DFT results

At the EAM (force field) level, trigonal PtAu2Cu9 (space group P-3m1) shows a volume of 12.6 Å³/atom.
As measured, TiCu (P4/nmm) has a volume of 14.22 Å³/atom (diffraction). According to DFT-PBEsol, B11 TiCu has a volume of 13.8 Å³/atom.